{"formula": "MgSnAt4", "case": "atomically thin sheet", "xc": "r²SCAN", "E_vac − E_VBM [eV]": 5.45}
{"formula": "BaMoO3", "sg": "P63/mmc, #194", "case": "Bi substitutional on Mo, 1 out of 8", "xc": "BEEF-vdW", "N(E) within ~0.4 eV of E_F [states/eV per atom]": 0.390}
{"formula": "BaCuAs", "sg": "I41md", "case": "(100) surface, 8.8 Å film", "xc": "GGA-PBEsol", "surface energy γ [J/m²]": 0.86}
{"formula": "ScRu2CoGa4 (11-20)", "sg": "R-3m, #166", "case": "6.4 Å thick", "xc": "r²SCAN", "N(E) within ~0.2 eV of E_F [states/eV per atom]": 0.686}
{"formula": "TiRh4Al3", "sg": "P4/mmm, #123", "xc": "GGA-PBEsol", "N(E) within ~0.4 eV of E_F [states/eV per atom]": 0.557}
{"formula": "Zr3GeSi", "sg": "Cmmm, #65", "xc": "LDA", "N(E) within ~0.4 eV of E_F [states/eV per atom]": 0.732}
{"formula": "In5Ga3Se5S3", "sg": "P3m1, #156", "case": "Hg substitutional on Ga (site 2 of 3), x_Hg = 16.7%", "xc": "r²SCAN+D3(BJ)", "remark": "doubtful", "total spin moment per cell [Bohr magnetons]": 0.102, "maximum spin magnetic moment on a single atom [Bohr magnetons]": 0.034}
{"formula": "Ag13In3", "sg": "Amm2, #38", "case": "neutral missing Ag atom (site 5 of 7), supercell size: 32 atoms", "xc": "GGA-PBEsol", "N(E) within ~0.4 eV of E_F [states/eV per atom]": 0.271}
{"formula": "YScO2", "sg": "R-3m, #166", "case": "neutral missing Sc atom, supercell size: 28 atoms", "xc": "GGA-PBEsol", "remark": "doubtful", "total spin moment per cell [Bohr magnetons]": 0.344, "maximum spin magnetic moment on a single atom [Bohr magnetons]": 0.016}
{"formula": "Y3Pt2Si3", "sg": "Cmcm, #63", "case": "As substitutional on Si (9-fold site), 1 out of 18", "xc": "r²SCAN", "substitution energy E_sub [eV]": -0.74}
{"formula": "BaLa2FeS5", "sg": "I4/mcm, #140", "case": "Al substitutional on Fe, 1 out of 4", "xc": "r²SCAN", "substitution energy E_sub [eV]": -1.52}
{"formula": "La12Y3In", "sg": "P4/mmm, #123", "case": "neutral native In interstitial, 32-atom cell, μ_i = μ_i(pure element)", "xc": "GGA-PBEsol", "defect formation enthalpy ΔH_f [eV]": 0.55}
{"formula": "InGa3Sb4", "sg": "R3m, #160", "case": "neutral missing Sb atom (site 5 of 8), 48-atom cell, μ_i = μ_i(pure element)", "xc": "SevenNet-0 (machine-learned potential)", "defect formation enthalpy ΔH_f [eV]": 1.22}
{"formula": "Ba2Au6Ge3", "sg": "P31m", "case": "neutral Ge vacancy, 33-atom cell, from the pure elements", "xc": "PET-MAD-S 1.6 (machine-learned potential)", "defect formation enthalpy ΔH_f [eV]": 0.64}
{"formula": "Cu2ZnSnSe3Te", "sg": "Cm, #8", "case": "As substitutional on Te, 1 out of 4", "xc": "r²SCAN", "N(E) within ~0.4 eV of E_F [states/eV per atom]": 0.267}
{"formula": "Ta7Mo", "sg": "C2/m", "case": "Nb substituting for Ta (next to 8 Ta), 1 in 28", "xc": "r²SCAN", "N(E) within ~0.4 eV of E_F [states/eV per atom]": 1.168}
{"formula": "Ca2Mn3O8", "sg": "C2/m, #12", "xc": "GGA-PBEsol", "remark": "not the ground state", "maximum spin magnetic moment on a single atom [Bohr magnetons]": 2.557, "measured": "ordered moment = 2 μB (for Mn, 4 K, neutron powder diffraction)"}
{"formula": "YbHgSn (11-20)", "sg": "P63mc, #186", "case": "4.8 Å thick", "xc": "HSEsol", "remark": "doubtful: the cells may differ in a second way, such as a distortion that only some of them made, so their differences needn't come from the stated change", "N(E) within ~0.2 eV of E_F [states/eV per atom]": 0.446}
{"formula": "CdGa5Al5O16", "sg": "Cm, #8", "xc": "HSE", "calculated largest E_g near the Fermi energy [eV]": 4.363, "calculated E_LUMO − E_HOMO [eV]": 4.363}
{"formula": "Ti5In6", "sg": "C2/m, #12", "xc": "r²SCAN", "N(E) within ~0.4 eV of E_F [states/eV per atom]": 0.749}
{"formula": "MgY2S4", "sg": "Cmc21, #36", "xc": "r²SCAN", "a [angstrom]": 3.784, "unit-cell parameter b [angstrom]": 12.48, "cell length c [angstrom]": 12.85}
{"formula": "La6GeSe5", "sg": "C2/m, #12", "case": "I substitutional on Se (site 3 of 3), 1 out of 15", "xc": "HSE12s", "N(E) within ~0.4 eV of E_F [states/eV per atom]": 0.407}
{"formula": "Mg8Ga2SnPb", "sg": "I4/mmm, #139", "xc": "HSE", "remark": "doubtful: it includes the strain energy of another functional's geometry", "enthalpy of formation [eV per atom]": -0.13}
{"formula": "HfZrTiTe6", "sg": "Cm, #8", "case": "atomically thin sheet, 2-layer stack", "xc": "rev-vdW-DF2", "work function [eV]": 5.06}